First-principles data

Task: estimate the r²SCAN result for La1 P12 Ru4 [No. 204].
Answer: volume per atom 16 Å³ per atom

Q: What does GGA-PBE give for As2 K4 Ni1 [No. 63]?
A: The volume per atom is 33 Å³ per atom.

Task: estimate the PET-OMAD-S+D3(BJ) (machine-learned potential) result for perovskite caesium cadmium fluoride (-2.4% biaxial strain in the (001) plane).
Answer: volume per atom 17 Å³ per atom

In the lab, Mg2Pb (Fm-3m) shows a volume of 26.38 Å³/atom (293 K, diffraction).
Q: What does GGA-PBE give for dimagnesium plumbide [No. 225]?
A: The volume per atom is 27 Å³ per atom.

Q: What does LDA give for Ag1 Cu1 I2 [No. 156]?
A: The volume per atom is 29 Å³ per atom.

Q: What does SevenNet-l3i5 (machine-learned potential) give for Al1 In3 Sb4 [No. 6]?
A: The volume per atom is 35 Å³ per atom.

Task: estimate the GGA-PBE result for In1 Ir4 Li1 O8 [No. 216].
Answer: volume per atom 13 Å³ per atom

Measurements on unstrained Ga (Cmcm) find a volume of 18.68 Å³/atom (257 K, diffraction).
Q: What does GGA-PBE give for elemental gallium-II [No. 220] (-3% uniaxial strain along [110])?
A: The volume per atom is 19 Å³ per atom.